First-principles data

With PBEsol, we obtain for MgZn2O3 [R3] (+1.6% biaxial strain in the (0001) plane) a length of lattice vector a of 5.723 Å, a unit-cell edge length c of 15.25 Å, a mass per unit volume of 4.679 g cm⁻³, a mean distance to the closest neighbouring atom of 1.983 Å, a min. Mg–1NN distance of 1.978 Å and a longest Mg bond length in the first coordination shell of 1.996 Å.
With MACE-MPA-0 (machine-learned potential), we obtain for NaLaRu2O6 [Amm2] a lowest q = 0 optical phonon frequency ν_opt (minus sign if imaginary) of 90.44 1/cm.
With r²SCAN, we obtain for BiCrVO6 [P4_2nm] a maximum spin magnetic moment on a single atom of 2.780 μB.
With PET-OMAD-S (machine-learned potential), we obtain for CoAuSi4 [R-3m] a V/N of 14.8 Å^3/atom.
With PBE, we obtain for Sc2YN3 [P-3m1] a V/N of 12.6 Å^3/atom.
With BLYP, we obtain for an atomically thin sheet of SnSSe (remark: doubtful) a CBM depth below vacuum of 4.83 eV.
Calculations on indium nitride (InN) with HSE06 yield a computed smallest valence-to-conduction band gap at the same k-point of 0.750 eV. In the lab, it shows a band gap of 0.7 eV (300 K, direct).
Calculations on β-LaSc3B4O12 [R32] (-1% uniaxial strain along [1-100]) with PET-OMat-S (machine-learned potential) yield a strain energy per atom of 0.439 meV/atom and a σ_uniaxial (tensile > 0) of -1.320 GPa.
Calculations on MnFe3 [Pmm2] with MEAM (force field) yield a VRH shear modulus G of 44.58 GPa, a VRH-averaged elastic modulus E of 122.5 GPa, a Poisson's ratio from the Hill-averaged bulk and shear moduli of 0.374, a polycrystalline longitudinal elastic wave velocity v_l of 5.333 km/s, a transverse acoustic velocity v_T in polycrystalline form of 2.396 km/s and a Debye temperature (elastic) of 352.5 K.
Calculations on MgCuAl4O8 [F-43m] (+1% uniaxial strain parallel to [001]) with MACE-MPA-0 (machine-learned potential) yield a strain energy per atom of 0.452 meV/atom and a σ_uniaxial (tensile > 0) of 1.503 GPa.
With PET-OMAD-S (machine-learned potential), we obtain for ordered In0.8Al0.2As [Cm] (+1.5% uniaxial strain parallel to [010]) a strain energy per atom of 1.350 meV/atom and a σ_uniaxial (tensile > 0) of 1.049 GPa.
With PBEsol, we obtain for ordered Si0.5Ge2.5N4 [Pm] (-0.75% uniaxial strain parallel to [001]) a longest Ge bond length in the first coordination shell of 1.870 Å and an average Poisson strain of 0.227 %.
With PBE, we obtain for Ba2TaSnO6 [P4/mmm] a V/N of 15.1 Å^3/atom.
With TPSS, we obtain for aluminum nitride (AlN) [P6_3/mmc] (NiAs-type starting geometry) a VRH shear modulus G of 182.0 GPa, a VRH-averaged elastic modulus E of 438.3 GPa, an energy difference ΔE with respect to the zincblende phase of 275.0 meV/atom, a Poisson's ratio from the Hill-averaged bulk and shear moduli of 0.204 and a polycrystalline longitudinal elastic wave velocity v_l of 11.09 km/s. In experiments on AlN (P63mc), the shear modulus is 128 GPa (isotropic average), the Young's modulus is 345 GPa (bulk value) and the longitudinal speed of sound is 10400 m/s (single crystal, thickness extensional mode). In experiments on AlN (wurtzite, P63mc), the Poisson's ratio is 0.239.
With SevenNet-l3i5 (machine-learned potential), we obtain for MoAg [P-6m2] a V/N of 16.6 Å^3/atom.
With PBE, we obtain for a sheet of GaS a length of lattice vector a of 3.653 Å, a mean distance to the closest neighbouring atom of 2.374 Å, a vertical height h between the lowest and highest atoms of 4.654 Å, a min. Ga–1NN distance of 2.374 Å and a longest Ga bond length in the first coordination shell of 2.474 Å.
Calculations on AuCu2Sn [P-6m2] with PET-OMat-S (machine-learned potential) yield a lowest q = 0 optical phonon frequency ν_opt (minus sign if imaginary) of 83.78 1/cm.
With rev-vdW-DF2, we obtain for PbMgSSe [Amm2] an E_form of -0.75 eV per atom.
With LDA, we obtain for ordered AlSe0.5S0.5 [R3m] an electron effective mass m* of 0.43 m_e.
With LDA, we obtain for Pb2HgI6 [P3m1] an electron effective mass m* of 0.72 m_e.
Calculations on ordered NbS1.25Se0.75 [P3m1] with LDA (VWN) (remark: doubtful) yield a DOS near E_F (about ±0.4 eV) of 0.704 states/eV per atom.
Calculations on MgGeO3 [P4mm] (at 1.5 GPa) with GW (G0W0@LDA) yield a computed smallest valence-to-conduction band gap at the same k-point of 4.670 eV. As measured, MgGeO3 (Pbca) at ambient pressure has an optical gap of 5.68 eV (polycrystal, 295 K, diffuse reflectance).
With PBE, we obtain for Pb2Zn2TeSe3 [Fmm2] a lowest q = 0 optical phonon frequency ν_opt (minus sign if imaginary) of 35.90 1/cm.
Calculations on SMoO6 [P4/mmm] with PBE yield a V/N of 11.4 Å^3/atom. Measurements on SMoO6 (C2/c) find a volume of 14.08 Å³/atom (153 K, diffraction).
With PBEsol, we obtain for AgGaS2 [Ama2] a V/N of 21.4 Å^3/atom. In the lab, AgGaS2 (I-42d) shows a volume of 21.15 Å³/atom (diffraction).
With PBEsol, we obtain for Pd3Cu [Cmmm] (biaxially strained by -0.8% in the (001) plane) a length of lattice vector a of 5.324 Å, a b of 7.603 Å, a unit-cell edge length c of 2.727 Å, a mass per unit volume of 11.51 g cm⁻³, a mean distance to the closest neighbouring atom of 2.662 Å and a min. Cu–1NN distance of 2.662 Å.
Calculations on Cs6CuAgO2 [P-6m2] (biaxially strained by -1% in the (0001) plane) with PBEsol yield a V/N of 37.2 Å^3/atom.
Calculations on Mn5Cr6VO16 [P1] with PBE+U yield a V/N of 11.4 Å^3/atom.
Calculations on ordered Ni2Si0.25Ge0.75 [P-6m2] (at 12 GPa) with r²SCAN yield a DOS near E_F (about ±0.4 eV) of 0.481 states/eV per atom.
Calculations on ordered Sn1.5Ge2.5C [Imm2] (biaxially strained by -3% in the (001) plane) with PBE yield a V/N of 21.2 Å^3/atom.
With MACE-MPA-0+D3(BJ) (machine-learned potential), we obtain for rubidium chloride (RbCl) [P6_3/mmc] a compression modulus of 12 GPa. In experiments on RbCl (Fm-3m), the bulk modulus is 16.3 GPa (295 K, average of room-temperature measurements in Landolt-Börnstein).
Calculations on α-silicon nitride (applied [11-20]–[0001] shear of +1.5%) with PBE yield a mean distance to the closest neighbouring atom of 1.739 Å, a min. Si–1NN distance of 1.731 Å and a longest Si bond length in the first coordination shell of 1.763 Å.